We ran PBEsol+DMFT on the Ti-Mo-Ni-Pt compound Ti8Mo2NiPt [I4/mmm, No. 139] (under biaxial strain of -1.5% in the (100) plane) and found that its largest paramagnetic-state d-shell local moment at long times is 0.178 μ_B, its max. d-shell μ_inst is 1.752 μ_B and its mass enhancement factor is 1.180.

When Ti4PAsBiSb [P2/m, No. 10] (under biaxial strain of -3% in the (001) plane) is calculated with DFT (PBEsol) (remark: without LO-TO splitting), the highest Γ-point phonon frequency is 462 1/cm.

When the Li-Mo-Os-Al compound LiMoOsAl [F-43m, No. 216] (under biaxial strain of +1.2% in the (001) plane) is calculated with PET-OMat-S (machine-learned potential), the atomic volume is 14.1 Å^3/atom.

We ran r2SCAN+rVV10 on the Zr-Hf-Zn compound ZrHfZn4 [F-43m, No. 216] and found that its DOS within ~0.2 eV of EF is 1.149 states/eV per atom.

When Hg4STe3 [Pmm2, No. 25] (at the lattice parameters of Cd4STe3) is calculated with r2SCAN meta-GGA, the calculated energy gap is 0.00 eV.

When TaInSe2 (tantalum indium selenide) [P-6m2, No. 187] is calculated with PET-MAD-S 1.6 (machine-learned potential), the atomic volume is 24.0 Å^3/atom.

We ran MACE-MPA-0 (machine-learned potential) on the Ti-Pt-Au-In compound Ti2PtAuIn2 [P-6m2, No. 187] and found that its B0 is 111 GPa.

We ran DFT (PBEsol) on SnGe3 [R-3m] (+1% uniaxial strain along [11-20]) (remark: without LO-TO splitting) and found that its highest Γ-point phonon frequency is 266 1/cm.

We ran DFT (PBEsol) on Pd4InGaAl4 [C2/m] (-1% uniaxial strain along [001]) (remark: without LO-TO splitting) and found that its highest Γ-point phonon frequency is 335 1/cm.

When LaNi2SbC [Cmcm, No. 63] is calculated with MACE-MPA-0 (machine-learned potential), the wavenumber of the lowest-lying optical phonon at the Brillouin zone centre (negative if imaginary) is 53.24 1/cm.

We ran AM05 on Fe2Ga2Ge (iron gallium germanide) [P-3m1, No. 164] (remark: not the ground state) and found that its atomic volume is 13.6 Å^3/atom.

When chalcopyrite AgGaS2 [I-42d, No. 122] is calculated with r2SCAN+D3(BJ) (remark: doubtful: it includes the strain energy of another functional's geometry), the formation energy from the elements is -0.67 eV/atom. In the lab, AgGaS2 (I-42d) shows a formation enthalpy of -302.8 kJ/mol (298 K, EMF).

When Zr2As (zirconium arsenide) [I4/mmm, No. 139] (at a pressure of 16 GPa) is calculated with SOGGA11, the atomic volume is 17.9 Å^3/atom.

When Ba2LaRuO6 (barium lanthanum ruthenium oxide) [R-3, No. 148] (-1% uniaxial deformation along [0001]) is calculated with mBJ (remark: not the ground state), the highest spin moment of any atom is 2.113 μ_B. When unstrained Ba2LaRuO6 (P-1) is measured, the ordered moment is 1.96 μB (powder, for Ru, neutron diffraction).

When SrRu2Si2 [I4/mmm] is calculated with HSE06 hybrid DFT, the DOS within ~0.2 eV of EF is 0.144 states/eV per atom, the modulus of rigidity (Hill average) is 70.86 GPa, the Young's modulus E in the Hill approximation is 163.1 GPa, the C11 is 257.6 GPa, the C12 is 69.02 GPa and the C13 is 27.80 GPa.

We ran DFT (PBEsol) on GaAl4P5 (gallium aluminum phosphide) [I-4, No. 82] (under biaxial strain of +1.6% in the (001) plane) and found that its atomic volume is 20.7 Å^3/atom.